LiNiBa2 [R3m, rhombohedral]
functional: HSE06
calculated band gap: 0.00 eV

kesterite SnZnCu2Se4 [I-4, tetragonal], (001) biaxial strain, ε = +2%
functional: HSE06
calculated band gap: 0.68 eV
lab value: unstrained SnZnCu2Se4 (I-4): band gap = 1.0 eV

NiPtCo [Imm2, orthorhombic]
functional: HSE06
calculated band gap: 0.00 eV

Al3GaBAs5 [R3m, rhombohedral], (0001) biaxial strain, ε = -1.5%
functional: DD-r2SCANH+SOC
calculated band gap: 1.00 eV

VTi2C3 [Immm, orthorhombic]
functional: HISS
calculated band gap: 0.00 eV

TaTiC2 [P-3m1, trigonal]
functional: HSE06
calculated band gap: 0.00 eV

RePd8 [I4/mmm]
functional: r2SCAN+rVV10
calculated band gap: 0.00 eV

VAgF6 [C2/m, monoclinic], under uniaxial strain of +2% in the [010] direction, other dimensions fixed
functional: Hartree-Fock
calculated band gap: 10.67 eV

K3Cs3TeS2Se3 [R3, rhombohedral]
functional: HSE06
calculated band gap: 1.92 eV

Ag3ScY [Cmcm, orthorhombic]
functional: HSE06
calculated band gap: 0.00 eV

HfSSe [P3m1, trigonal]
functional: HISS+SOC
calculated band gap: 1.00 eV

MgAg2I4 [P-42m, tetragonal]
functional: WC
calculated band gap: 2.16 eV

GeSe2 [P6_3mc, hexagonal], (0001) biaxial strain, ε = -1.5%
functional: HISS
remark: doubtful
calculated band gap: 0.33 eV
lab value: unstrained GeSe2 (amorphous): optical gap = 2.2 eV (optical absorption)

ZnBa2H6 [P-3m1, trigonal]
functional: LDA
calculated band gap: 1.15 eV

Cu4AuZr [F-43m, cubic], (111) biaxial strain, ε = +1.6%
functional: HSE06
calculated band gap: 0.00 eV

Hf2VMo2 [R-3m], +3.6% uniaxial strain along [11-20]
functional: HSE06
calculated band gap: 0.00 eV

ZnNbTiHf [P4mm, tetragonal]
functional: HSEsol
calculated band gap: 0.00 eV

GaBiF6 [R-3, rhombohedral], (11-20) biaxial strain, ε = +0.5%
functional: r²SCAN
calculated band gap: 5.49 eV

ZnPtF6 [R-3, rhombohedral], with the lattice vectors of PtHgF6
functional: revM11
calculated band gap: 10.04 eV

Bi2BeCs4 [R-3m, rhombohedral]
functional: LAK
calculated band gap: 0.67 eV

NiO2F2 [P-1, triclinic], under uniaxial strain of +2.4% in the [010] direction, other dimensions fixed
functional: HSE06
calculated band gap: 2.14 eV

LuCN2F [Cmcm, orthorhombic], with the lattice vectors of LaCN2F
functional: HSE06
calculated band gap: 4.46 eV

Mg2CdZn2Se5 [R3m], +0.5% biaxial strain in the (0001) plane
functional: HSE06
calculated band gap: 2.19 eV

CuV2C [R3m, rhombohedral]
functional: r2SCAN+SOC
calculated band gap: 0.00 eV

Nb2Ba4O9 [P6_3/m, hexagonal]
functional: DSH
calculated band gap: 6.70 eV

InSc2LuN4 [I4/mmm, tetragonal]
functional: WC
calculated band gap: 0.55 eV

ordered ZnS0.2Se0.8 [R3m, rhombohedral], +2.4% biaxial strain parallel to (11-20), zero out-of-plane strain
functional: GW (G0W0@PBEsol)
calculated band gap: 2.15 eV
lab value: ZnS0.2Se0.8 (P63mc): band gap = 2.84 eV (nanostructure, UV-vis absorption edge)

CuCs3F6 [P-1, triclinic]
functional: r2SCAN+D3(BJ)-ATM
calculated band gap: 2.03 eV

AuSr2Sb [Fm-3m, cubic]
functional: sX-LDA
calculated band gap: 0.68 eV

chalcopyrite ZnGeAs2, (110) biaxial strain, ε = +1.2%
functional: GW (G0W0@HSE06)
calculated band gap: 1.19 eV
lab value: unstrained ZnGeAs2 (I-42d): band gap = 1.15 eV

Au2ScHgSi2 [Amm2, orthorhombic]
functional: HSE03
calculated band gap: 0.00 eV

MgIn2GeN4 [I-42m]
functional: RS-DDH
calculated band gap: 2.09 eV